Calculated properties

orthorhombic WMo<sub>7</sub>N<sub>8</sub> in Pmm2, neutral V<sub>N</sub> (site 3 of 4), 32-atom cell, from the pure elements by r2SCAN meta-GGA -> energy of formation 1.52 eV
Ba5SrGaBiO2 in Pmm2 by SevenNet-l3i5 (machine-learned potential) -> G<sub>Hill</sub> 12.66 GPa, VRH Young's modulus 33.30 GPa, Γ-point frequency of the computational cell's topmost phonon branch 217.9 cm-1, Poisson's ratio (Voigt–Reuss–Hill average) 0.315, isotropic aggregate V<sub>P</sub> 2.943 km s⁻¹, transverse elastic wave velocity in the polycrystal 1.529 km s⁻¹
orthorhombic Hf<sub>2</sub>VCN<sub>2</sub>(0 1 0) in Imm2, 6.6 Å film by DFT (PBEsol) (remark: doubtful) -> surface energy σ 1.53 J/m2
tetragonal K<sub>2</sub>HgO<sub>2</sub>(1 0 0) in I4/mmm, 7.8 Å film by PBE+D3(BJ) (remark: doubtful: it includes the strain energy of another functional's geometry) -> surface energy σ 0.58 J/m2
trigonal PtSeTe(11-20) in P3m1, 7.8 Å film by DFT-LDA -> electronic DOS in a window of about ±0.2 eV centered on the Fermi energy 0.669 states/eV per atom
SnGe2 in P3m1, neutral Ge-on-Sn antisite (site 2 of 2), 24-atom cell by DFT (PBEsol) -> electronic DOS in a window of about ±0.4 eV centered on the Fermi energy 0.091 states/eV per atom
tetragonal NbFeCo<sub>3</sub>Cu<sub>3</sub> in P-4m2 by DFT (PBE) -> electronic DOS in a window of about ±0.4 eV centered on the Fermi energy 0.762 states/eV per atom, spin polarization ratio near the Fermi energy -49.56 %, largest local magnetic moment (spin contribution) 2.833 Bohr magnetons
NiAl in R-3m, (11-20) surface, 6.8 Å film by DFT (PBEsol) -> work function Φ 4.40 eV; vs expt.: NiAl (CsCl structure (B2), Pm-3m): work function 4.81 eV ((110) face, photoemission low-energy cutoff)
ZrAlC2 in P4/mmm, (110) surface, 6.8 Å film by DFT (PBEsol) -> electronic DOS in a window of about ±0.2 eV centered on the Fermi energy 0.581 states/eV per atom
Ca2N in R-3m, (11-20) surface, 5.3 Å film by WC -> electronic DOS in a window of about ±0.2 eV centered on the Fermi energy 0.604 states/eV per atom
hexagonal Ta<sub>5</sub>VN<sub>6</sub> in P-6 by DFT-LDA -> volume per atom 10.7 Å3/atom
spinel Fe<sub>2</sub>MnO<sub>4</sub> by DFT (PBE) (remark: not the ground state; doubtful) -> magnetic moment 1.70 Bohr magnetons per atom; vs expt.: saturation moment per atom 0.71 μB